Calculated properties

When Na2 O3 Zr1 in C2/m, No. 12 is calculated with r2SCAN meta-GGA, the volume is 12.4 Å³/atom.
We ran r2SCAN+rVV10 on PbThI6 in P21/m and found that its volume is 38.6 Å³/atom.
When Al1 F6 Y1 in R-3m, No. 166 is calculated with r2SCAN meta-GGA, the volume is 10.5 Å³/atom.
When γ-Li3VO4 is calculated with r2SCAN meta-GGA, the volume is 10.7 Å³/atom. In experiments on Li3VO4 (Pmn21), the volume is 10.65 Å³/atom (diffraction).
When spinel ZnCo2O4 is calculated with r2SCAN meta-GGA, the volume is 9.3 Å³/atom.
When As1 O3 Tl1 in Pbcm, No. 57 is calculated with r2SCAN+rVV10, the volume is 15.8 Å³/atom.
When Ca6InAsO2 in Fm-3m is calculated with r2SCAN meta-GGA, the volume is 21.6 Å³/atom.
We ran r2SCAN+rVV10 on Ru2 Sb1 Ti1 in I4/mmm, No. 139 and found that its volume is 15.3 Å³/atom.
When Ca6SnSbO2 in Fm-3m is calculated with r2SCAN meta-GGA, the volume is 22.1 Å³/atom.
When Ge1 Ni1 Sb1 in Pca2_1, No. 29 is calculated with r2SCAN meta-GGA, the volume is 18.1 Å³/atom.
We ran r2SCAN meta-GGA on Hg2 N4 Zr5 in R-3m, No. 166 and found that its volume is 14.8 Å³/atom.
When Br6 Lu1 Na3 in C2, No. 5 is calculated with r2SCAN+rVV10, the volume is 29.5 Å³/atom.